We ran PET-OMat-S (machine-learned potential) on Li2ScTiRh4 (R-3m, no. 166) and found that its bulk elastic modulus is 132 GPa.
When MoSi3C4 (P3m1, no. 156) is calculated with PET-OMAD-S (machine-learned potential), the bulk elastic modulus is 215 GPa.
We ran PBE on PbTaO3 (Pm-3m, no. 221) and found that its bulk elastic modulus is 190 GPa.
When BaPbNb2O6 (P4/mmm, no. 123) is calculated with SevenNet-0 (machine-learned potential), the bulk elastic modulus is 162 GPa.
We ran PET-OMat-S (machine-learned potential) on Zr3Hf3N8 (R-3m, no. 166) and found that its bulk elastic modulus is 200 GPa.
We ran SevenNet-0 (machine-learned potential) on RuAgCuIn (Pmmm, no. 47) and found that its bulk elastic modulus is 129 GPa.
When pyrochroite H2MnO2 (P-3m1) is calculated with rev-vdW-DF2 (remark: not the ground state), the bulk elastic modulus is 52 GPa. Experiment gives it a bulk modulus of 37 GPa (CdI2-type layered hydroxide, high-pressure powder XRD).
When SnC3 (P-4m2, no. 115) is calculated with PET-OMAD-S (machine-learned potential), the bulk elastic modulus is 200 GPa.
When Ti3SiGe4 (P-43m, no. 215) (on the lattice of Sn3SiGe4) is calculated with PBE, the bulk elastic modulus is 36 GPa.
We ran SevenNet-l3i5+D3(BJ) (machine-learned potential) on InGa2P3 (P6_3mc, no. 186) and found that its bulk elastic modulus is 68 GPa.
We ran EAM (force field) on TiNiAl2 (Pmc2_1, no. 26) and found that its bulk elastic modulus is 74 GPa.
When MgCd4ZnS6 (P3m1, no. 156) is calculated with PET-MAD-S 1.6 (machine-learned potential), the bulk elastic modulus is 61 GPa.
We ran PBEsol on B2 CdAu (Pm-3m) and found that its bulk elastic modulus is 117 GPa.
When PtPb3Se3Te (P4/mmm, no. 123) is calculated with PET-MAD-S 1.6 (machine-learned potential), the bulk elastic modulus is 53 GPa.
We ran rigid-ion Morse (force field) on Zn4SnSiO8 (I-4, no. 82) and found that its bulk elastic modulus is 121 GPa.
When Hg5STe4 (R3m, no. 160) is calculated with Stillinger-Weber (force field), the bulk elastic modulus is 46 GPa.